When the point defect Au_Rh (14-fold site) in Rh3Ga4 [R-3m, no. 166] (1-in-12 replacement) is calculated with DFT-r2SCAN, the mean density of states in a window of roughly ±0.4 eV centred on E_F is 0.368 states/eV per atom.
When CaIrIn4 [Pmma] is calculated with PET-MAD-S 1.6 (machine-learned potential), the formation energy is -0.47 eV/atom.
When Sc4AlSeS2 [P2/m, no. 10] is calculated with DFT-HSE06, the calculated band gap is 0.00 eV.
When the point defect Cl_C in Ti3AlC [R-3m, no. 166] (1-in-7 replacement) is calculated with r2SCAN+SOC (remark: doubtful: it includes the strain energy of another functional's geometry), the energy of substitution is 2.78 eV.
We ran PBEsol+SOC on a (001)-oriented surface of FeCo4Ni8 [C2/m, no. 12] (thickness t = 10.1 Å) and found that its WF is 4.29 eV.
When the (110) surface of CaRu2Ga3 [Cmcm] (12.1 Å film) is calculated with r2SCAN+SOC, the mean density of states in a window of roughly ±0.2 eV centred on E_F is 0.538 states/eV per atom.
When the neutral point defect V_Ca in Ca2ZrPd9 [P4/mmm, no. 123] (24-atom supercell, elemental reference states) is calculated with DFT-PBEsol, the defect formation energy is 3.96 eV.
We ran DFT-r2SCAN on CaCu3Ge4O12 [Im-3, no. 204] and found that its polycrystalline shear modulus in the Voigt-Reuss-Hill approximation is 139.7 GPa, its Young's modulus (Voigt–Reuss–Hill average) is 349.6 GPa, its C11 is 429.0 GPa, its C12 is 137.3 GPa, its C44 is 135.7 GPa and its highest spin magnetic moment among all atomic sites is 0.684 μB. In the lab, it shows an ordered moment of 1.1 μB (polycrystal, for Cu, 5 K, SQUID saturation magnetization per Cu).
We ran DFT-PBEsol on ordered Cs0.5Rb0.5ZnP [P-3m1, no. 164] (remark: without LO-TO splitting) and found that its top zone-centre optical mode is 317 1/cm.
When a neutral S vacancy (next to 3 Cr and 1 Zn) in MnZnCr4S8 [F-43m] (28-atom cell) is calculated with DFT-PBEsol, the total magnetic moment per cell is 14 μB and the highest spin magnetic moment among all atomic sites is 3.787 μB.
We ran rMS-RPBEl on a (100)-oriented surface of Sr2GeAsSb [P-1, no. 2] (thickness t = 13.5 Å) and found that its CBM depth below vacuum is 2.80 eV.
When the (11-20) surface of KNaTeBr6 [P312] (14.7 Å film) is calculated with HISS, the calculated band gap is 2.47 eV.
When the (10-10) surface of PdPtSb2 [P-3m1] (3.6 Å film) is calculated with v2-sregTM, the calculated band gap is 0.00 eV.
We ran r2SCAN+D4 on a (100)-oriented surface of ordered In0.6Ga0.4As0.2Sb0.8 [Imm2, no. 44] (thickness t = 8.9 Å) and found that its specific surface energy is 0.58 J/m^2.
We ran DFT-HSE06 on the (100) surface of Ga3Al2P5 [Imm2] (5.8 Å film) and found that its calculated band gap is 1.12 eV.
We ran DFT-HSE06 on a (010)-oriented surface of Ag3Al5 [Cm, no. 8] (thickness t = 7.3 Å) (remark: doubtful: it includes the strain energy of another functional's geometry) and found that its specific surface energy is 0.98 J/m^2.
We ran DFT-HSE06 on a (010)-oriented film of Zr2ZnAl (ca. 8 Å thick, in the ordered crystal's own setting, outermost Al sites occupied by Ga) and found that its calculated band gap is 0.00 eV.
We ran r2SCAN+D3(BJ) on a sheet of VSnSSe3 [Pm] (2 layers) (remark: doubtful) and found that its near-E_F spin polarization is 56.11 %.
When the point defect N_O (2-fold site) in MnSeO4 [Pnma, no. 62] (6.25% N-doped) is calculated with DFT (LDA) (remark: not the ground state), the total magnetic moment per cell is 19 μB and the highest spin magnetic moment among all atomic sites is 4.774 μB.
When the neutral point defect V_Si (site 4 of 6) in GeSi6C [Pmm2, no. 25] (32-atom supercell, elemental reference states) is calculated with DFT-HSE06 (remark: doubtful: it includes the strain energy of another functional's geometry), the defect formation energy is 2.85 eV.
We ran DFT-r2SCAN on the neutral point defect V_Co in BaCoS2O8 [R-3, no. 148] (48-atom simulation cell) and found that its total magnetic moment per cell is 11 μB and its highest spin magnetic moment among all atomic sites is 2.974 μB.
We ran DFT-r2SCAN on Ba4PtAg2 [C2/m] and found that its volume is 40.0 Å³ per atom.
When the neutral point defect V_Te (site 3 of 5) in a sheet of ordered BiSbS0.5Te2.5 (20-atom supercell, elemental reference states) is calculated with DFT-r2SCAN, the defect formation energy is 1.33 eV.
When a (100)-oriented surface of LaTiO3 [C2/m, no. 12] (thickness t = 13.1 Å) is calculated with DFT-PBEsol, the specific surface energy is 0.54 J/m^2.